First-principles data

tetragonal ordered PbHf0.5Ti0.5O3 (P4mm), -0.8% biaxial strain in the (110) plane by DFT (PBEsol) => orientationally averaged effective hole mass (harmonic average) 0.502 mₑ, energy relative to the unstrained structure 1.495 meV atom⁻¹, avg. in-plane stress (+ = tension) -1.985 GPa
orthorhombic ordered Ge0.5Si0.5O2 (Cmmm), +1% biaxial strain in the (001) plane by DFT (PBEsol) => lowest zone-center optical phonon frequency (negative if imaginary) 184.8 cm-1, ε∞ (isotropic average) 3.911
half-Heusler MnPtSn, -1% biaxial strain in the (111) plane by SevenNet-0 (machine-learned potential) => volume 20.0 Å³/atom [observed: unstrained MnPtSn (F-43m): volume 20.47 Å³/atom (diffraction)]
spinel MgGa2O4 (Fd-3m), +1.5% biaxial strain in the (001) plane by DFT-LDA => theoretical direct band gap 3.374 eV
orthorhombic LiGeNbO5 (Pnma), -1% uniaxial strain along [100] by DFT (PBE) => volume 12.6 Å³/atom [observed: unstrained LiGeNbO5 (Pnma): volume 12.18 Å³/atom (diffraction)]
trigonal Ta2B (P-3m1) by DFT (PBEsol) => bulk resistivity × MFP, c direction 11.77 10⁻¹⁶ Ω m²
ZnGeN2 (R3m), at 10 GPa by PET-MAD-S 1.6 (machine-learned potential) => lowest zone-center optical phonon frequency (negative if imaginary) 130.1 cm-1
rhombohedral CsCuF2 (R-3m) by PBEsol+U => volume 16.6 Å³/atom